Calculated properties

Q: What does vdW-DF-C09 give for MgLa6Al (space group P4/mmm)?
A: The density of states within about 0.4 eV of the Fermi energy is 1.218 states/eV per atom.

Q: What does LDA give for a (100) slab of PdSi (space group P4/nmm, tetragonal) (13.6 Å thin film) (remark: doubtful)?
A: The density of states within about 0.2 eV of the Fermi energy is 0.271 states/eV per atom.

Task: estimate the MACE-MPA-0 (machine-learned potential) result for a (010) slab of PtPd2Hg (space group C2/m, monoclinic) (5.8 Å thin film).
Answer: surface energy γ 1.27 J m⁻²

Q: What does PBEsol give for a (11-20) slab of Mg2AsI (space group R3m, rhombohedral) (8.8 Å thin film)?
A: The surface energy γ is 0.30 J m⁻².

Task: estimate the PBE0@PBE result for a (11-20) slab of β-KBiS2 (10.2 Å thin film).
Answer: calculated lowest direct band-gap energy E_dir 2.493 eV
In the lab, bulk KBiS2 (alloy, Fm-3m) shows a band gap of 1.23 eV (diffuse reflectance).

Q: What does PET-OMat-S (machine-learned potential) give for SnGeSi5C5 (space group Cm, monoclinic)?
A: The volume per atom is 17.7 Å3/atom.

Task: estimate the SCAN result for CdHgZr2S6 (space group R32, rhombohedral).
Answer: average electron effective mass 0.43 mₑ

Q: What does PW91 give for boron on the silicon site in α-quartz SiO2 (dopant: B, 16.7%)?
A: The net spin magnetisation per cell is 1 μB and the maximum local spin moment is 0.164 μB.

Task: estimate the PBEsol result for InAl3O6 (space group R3).
Answer: lattice constant a 4.963 Å, c-axis lattice parameter 13.32 Å, mass density 5.116 g/cm³, average nearest-neighbour interatomic distance 1.898 Å and average distance from Al to its 6 nearest neighbors 1.935 Å

Q: What does PBE give for a neutral vacancy on the phosphorus sublattice (site 1 of 3) in Ga2NP (space group P3m1, trigonal) (calculated in a cell of 36 atoms) (remark: doubtful: the moment doesn't fit the electron count, so bands are partly filled on this k-mesh)?
A: The calculated occupied-unoccupied gap is 0.000 eV.

Task: estimate the PET-OMat-S (machine-learned potential) result for neutral nitrogen at an interstitial site in Fe2Ni (space group Immm, orthorhombic) (iron-rich, 27 atoms/cell).
Answer: formation enthalpy -0.08 eV

Q: What does PBEsol give for germanium on the gallium site (site 1 of 2) in Ga2InBAs4 (space group Pm, monoclinic) (on 1 of 8 sublattice sites)?
A: The lattice constant a is 6.498 Å, the lattice parameter b is 3.881 Å, the c-axis lattice parameter is 6.886 Å, the average nearest-neighbor distance at the 4-coordinate dopant site is 2.556 Å and the relative variation of the volume per atom is 0.563 %.

Q: What does PBE give for silicon on the nitrogen site in β-TaNO (space group P21/c, monoclinic) (on 1 of 8 sublattice sites)?
A: The calculated maximum bandgap in the neighbourhood of the Fermi energy is 1.029 eV and the calculated occupied-unoccupied gap is 0.000 eV.
In the lab, undoped TaNO (P21/c) shows a band gap of 2.5 eV.

Q: What does PBE give for a (100) slab of GaAlAs2 (space group Pmn21, orthorhombic) (4.1 Å thin film)?
A: The surface energy γ is 0.48 J m⁻².

Q: What does r²SCAN give for a sheet of Hf2ZrSeS5?
A: The IP is 6.47 eV.

Task: estimate the HSE06@PBE result for a sheet of MoSSe (space group Pm, monoclinic) (1-layer) (remark: doubtful).
Answer: CBM depth below vacuum 3.96 eV

Q: What does HSEsol give for a sheet of 1T-SnSe2 (space group P-3m1) (3 layers)?
A: The IP is 6.48 eV.

Q: What does r²SCAN give for rock-salt HfN?
A: The density of states within about 0.4 eV of the Fermi energy is 0.292 states/eV per atom.

Q: What does PBE+D3(BJ) give for a sheet of portlandite CaH2O2 (2L)?
A: The calculated lowest direct band-gap energy E_dir is 3.677 eV.

Task: estimate the r²SCAN result for a sheet of TiSn3S7Se.
Answer: lattice constant a 7.300 Å, lattice parameter b 12.66 Å and vertical distance between the top and bottom atoms 3.031 Å

Q: What does LDA give for antimony on the magnesium site (site 3 of 3) in CdMg5Te6 (space group C2, monoclinic) (on 1 of 15 sublattice sites)?
A: The substitution energy is 2.13 eV.

Task: estimate the LDA result for WO3 (space group R-3c, rhombohedral) (remark: doubtful: it includes the strain energy of another functional's geometry).
Answer: ΔH_f -2.46 eV/atom
Experiment gives WO3 (P21/c) a formation enthalpy of -842.9 kJ/mol.

Task: estimate the PBE result for a (100) slab of TiW2 (space group C2/m, monoclinic) (7.8 Å thin film).
Answer: vacuum work function 3.68 eV

Task: estimate the PET-MAD-S 1.6 (machine-learned potential) result for a (11-20) slab of Cd2AsCl (space group R3m, rhombohedral) (4.4 Å thin film).
Answer: surface energy γ 0.20 J m⁻²

Q: What does rev-vdW-DF2 give for a sheet of PtTe (space group R-3m, rhombohedral) (1-layer)?
A: The ΔH_f is -0.17 eV/atom.

Q: What does PBEsol give for the (100) surface of W5Mo2 (space group Fmmm) (4.7 Å film)?
A: The vacuum work function is 4.27 eV.

Q: What does PET-OMAD-S (machine-learned potential) give for a (110) slab of LiCdPtSn (space group F-43m, cubic) (6.9 Å thin film)?
A: The surface energy γ is 0.79 J m⁻².

Task: estimate the LDA result for a neutral Sb interstitial in GaAlSb2 (space group Cm) (36-atom cell).
Answer: maximum host-atom displacement Δr_max 2.116 Å

Q: What does PBE give for a (001) film of MgZnO2 (~9 Å thick ({100} of the parent cubic lattice))?
A: The lattice constant a is 4.283 Å, the lattice parameter b is 4.283 Å, the average nearest-neighbour interatomic distance is 2.122 Å and the vertical distance between the top and bottom atoms is 6.598 Å.

Task: estimate the PBEsol result for zirconium on the vanadium site (next to 6 Si, 4 Ta and 2 V) in V2TaMoSi4 (space group Pmm2, orthorhombic) (dopant: Zr, 25%).
Answer: density of states within about 0.4 eV of the Fermi energy 0.578 states/eV per atom

Task: estimate the PBE result for a (100) slab of Cd2Hg3SeTe4 (space group Imm2, orthorhombic) (6.8 Å thin film).
Answer: IP 5.14 eV

Task: estimate the PBE result for a (110) slab of c-BP (11.3 Å thin film).
Answer: surface energy γ 1.96 J m⁻²